Computed values

Crystal  Symmetry  System  Theory  Remark  Result  experiment
tetragonal KMg2InCl6 (potassium magnesium indium chloride)  P4/mmm, #123  -  r2SCAN+rVV10  -  density ρ 2.86 g cm⁻³; E_coh 3.50 eV atom⁻¹  -
hexagonal Ni3GaTe2 (nickel gallium telluride)  P63/mmc, #194  -  r²SCAN  -  E_form -0.31 eV atom⁻¹  -
Ac2BiTe  R-3m  -  r²SCAN  -  density ρ 8.32 g cm⁻³; energy above the lowest-energy combination of other phases -3 meV per atom; E_coh 4.46 eV atom⁻¹; total density of states (TDOS) at E_F 0.42 per eV per atom  -
monoclinic SrV2O6 (strontium vanadium oxide)  C2/m, #12  -  r2SCAN+rVV10  -  density ρ 3.62 g cm⁻³; energy above the lowest-energy combination of other phases 41 meV per atom; E_coh 6.04 eV atom⁻¹  -
CsSrH3  Pm-3m  La on Sr's site  the study of a defect (r2SCAN, against HSE06's band edges, with one trapped carrier's self-interaction removed)  -  energy of formation of the defect with the Fermi energy at the gap centre, in the growth limit that favours it -0.14 eV  -
hexagonal Mg3BN3  -  -  r2SCAN+rVV10  -  cell volume per atom 12.3 Å³ per atom  volume = 12.46 Å³/atom (diffraction)
orthorhombic LaPb3O4I  Cmcm, #63  (010)-oriented surface  HSE06, with the vacuum from r2SCAN+rVV10  -  ionisation energy (IE) of the most stable crystal face calculated with HSE06 4.77 eV; HSE06 electron affinity 1.63 eV  -
trigonal W10NiC10 (tungsten nickel carbide)  P3m1, #156  -  r²SCAN  -  cell volume per atom 10.7 Å³ per atom  -
4H-SiC sample with 10^20.15 aluminum impurity atoms per cubic centimeter, grown at an anion share of 1 and a temperature of 2100 °C  -  -  VASP (PBEsol with hybrid band edges)  in holes, at the solubility limit  log10 doping limit (cm⁻³) 17.86  -
Zn(BF4)F  C2/c  -  r²SCAN  -  magnetic moment 0.00 μB per atom  -
monoclinic Tl2Cu2ThSe4 (thallium copper thorium selenide)  C2/m, #12  -  HSE06  -  calculated minimum direct energy gap 1.75 eV  -
rhombohedral LiLa2Rh3 intermetallic  R-3m, #166  -  r²SCAN  -  density ρ 8.88 g cm⁻³; energy above the lowest-energy combination of other phases 39 meV per atom; E_coh 4.89 eV atom⁻¹; total density of states (TDOS) at E_F 0.39 per eV per atom  -
GaSe, doped with 10^18.05 cm⁻³ Cd and 10^20.7 cm⁻³ Te, grown at 900 °C with anion share 1  -  -  Ours   (r2SCAN)  -  log10 p (cm^-3) 17.51; log₁₀(compensating charge density/cm⁻³) 14.36; supersaturation Δμ 0.00176 eV  -
orthorhombic Sr2CuNiN2 (strontium copper nickel nitride)  Pmmm, #47  (001)-oriented surface, non-spin-polarized  r²SCAN  -  E_surf 1.19 J/m^2  -
orthorhombic WOS2  Pmn21, #31  -  r2SCAN+D4  -  cell volume per atom 17.0 Å³ per atom  -
orthorhombic Th2ZrIr3Sn3 intermetallic  Amm2, #38  -  PBEsol  -  cell volume per atom 21.1 Å³ per atom  -
Sr2NiFeO6  Fm-3m  -  r2SCAN+U  -  density ρ 5.72 g cm⁻³; energy above the lowest-energy combination of other phases 61 meV per atom; total density of states (TDOS) at E_F 0.35 per eV per atom  -
Fe Σ5(210) STGB with P–Zr co-segregation  -  -  VASP (PBEsol)  -  γ_GB -0.124 J/m^2; solute segregation energy ΔE_seg -1.06 eV per solute; grain boundary excess volume per unit area 1.54 angstrom  -
orthorhombic BaOs2B2 (barium osmium boride)  Fddd, #70  -  r²SCAN  -  density ρ 11.09 g cm⁻³; E_coh 6.26 eV atom⁻¹; total density of states (TDOS) at E_F 0.517 per eV per atom  -
(Zn, Ag)-codoped CuGaSe2 (10^16 and 10^20.7 cm⁻³, respectively) annealed at 400 °C following growth at 950 °C with anion share 1, copper share 1 and a hydrogen partial pressure of 10^0 bar  -  -  HSE (33% exact exchange)  -  acceptor ionization energy 0.0408 eV  -
cubic MgCuSn intermetallic  F-43m, #216  -  r²SCAN  -  cell volume per atom 19.6 Å³ per atom  volume = 20.09 Å³/atom (diffraction)
1T-TiS2  P-3m1  -  rev-vdW-DF2  -  cell volume per atom 18.8 Å³ per atom  volume = 19.14 Å³/atom (diffraction)
cubic HoPdCu4 intermetallic  F-43m, #216  -  r²SCAN  -  density ρ 10.27 g cm⁻³; energy above the lowest-energy combination of other phases -24 meV per atom; total density of states (TDOS) at E_F 0.62 per eV per atom  -
TlCaI3  Cmcm  -  PBEsol, at the ground state's structure  -  estimated depth of the Ce³⁺ 5d level below the conduction band edge 1.29 eV  -
H2N–Si–Si–H dimer with O inserted into the dimer bond  -  -  PBE  -  strain and crowding energy E_strain+crowding 0.01 eV per dimer  -
Na-doped CuBr (10^16.5 cm⁻³) grown at 340 °C with an anion share of 1  -  -  VASP (PBEsol with hybrid band edges)  -  log10 p (cm^-3) 16.28; acceptor ionization energy 0.238 eV; log₁₀(compensating charge density/cm⁻³) 20.01; log₁₀(solubility/cm⁻³) 18.89; supersaturation Δμ -0.291 eV  -
rhombohedral Y5H7Se4  R3m, #160  -  r2SCAN+rVV10  -  E_form -1.43 eV atom⁻¹  -
rhombohedral ThBi2O4S  R-3m, #166  -  r2SCAN+rVV10  -  magnetic moment 0.00 μB per atom  -
tetragonal ThZrSb (thorium zirconium antimonide)  I4/mmm, #139  -  r2SCAN+rVV10  -  E_form -0.80 eV atom⁻¹  -
Si: silicon with 3 B, 1 N and 1 H added, and 3 Si removed, in charge state −2, structure f248b6  -  -  Ours   (PBEsol)  -  relative energy (starting structure = 0) -0.49 eV  -
orthorhombic K2ZnTe2 (potassium zinc telluride)  Ibam, #72  -  r2SCAN+rVV10  -  density ρ 3.80 g cm⁻³; energy above the lowest-energy combination of other phases -51 meV per atom; E_coh 2.73 eV atom⁻¹  -
CaCuAl2  Cmcm  -  r²SCAN  -  cell volume per atom 19.2 Å³ per atom  -